Simulation summary

- cubic BaTiO3 (space group Pm-3m), +1% biaxial strain in the (001) plane: DFT-PBE volume 13.2 Å³ per atom [experimental value: unstrained BaTiO3 (Pm-3m): volume 12.86 Å³/atom (diffraction)]